First-principles data

[HSE06 hybrid DFT] platinum monoboride (PtB) in Cmcm, #63, lattice fixed to that of NiB: density of states within about 0.2 eV of the Fermi level = 0.133 states/eV per atom
[RS-DDH] ordered Ba0.5Sr0.5Te in R3m, #160, lattice fixed to that of BaCaTe2: calculated band gap = 2.46 eV
[HSE06 hybrid DFT] SrNa2SiO4 in I-42m, #121: calculated smallest direct gap = 6.122 eV
[r2SCAN+rVV10] Sn2CdPbSb4 in I-4, #82, biaxial ε∥ = -0.8%, (001) plane: volume = 37.2 Å³/atom
[HSE06 hybrid DFT] NiPt2Zr in P4/mmm, #123: density of states within about 0.4 eV of the Fermi level = 0.230 states/eV per atom, highest zone-centre vibration of the computed cell = 216.6 cm⁻¹
[r2SCAN meta-GGA] MgCdHgTe3 in Cm: bulk modulus = 39 GPa
[M06] SbInF6 in R-3, #148: calculated smallest direct gap = 5.448 eV
[DFT-LDA] Nb2MoO8 in P1: hole mass (harmonic mean over directions) = 2.187 m_e
[vdW-DF2] GaKC2O6 in R-3, #148 (remark: doubtful): hole mass (harmonic mean over directions) = 5.208 m_e
[GGA-PBEsol] ScNi2Si2 in I4/mmm, on the lattice of EuNi2Si2: calculated band gap = 0.00 eV
[HSE06 hybrid DFT] AlAgSeTe in Cc, #9: highest zone-centre vibration of the computed cell = 352.5 cm⁻¹
[GGA-PBEsol] Ti3Nb3Au2 in R32: energy of formation = -0.32 eV/atom
[r2SCAN meta-GGA] RbNaZn2P2 in P-3m1 (remark: doubtful): mean electron mass = 0.18 m_e
[r2SCAN meta-GGA] CuAgZr in P-6m2, #187: volume = 16.9 Å³/atom
[PET-OMAD-S (machine-learned potential)] MoNbB2 in Amm2, #38: bulk modulus = 252 GPa
[r2SCAN meta-GGA] strontium indium oxide (SrIn2O4) in Pnma, #62, biaxial ε∥ = -0.8%, (001) plane: static permittivity = 12.8; vs observed: unstrained SrIn2O4 (Pnma): static permittivity = 11.2 (polycrystal, infrared reflectivity)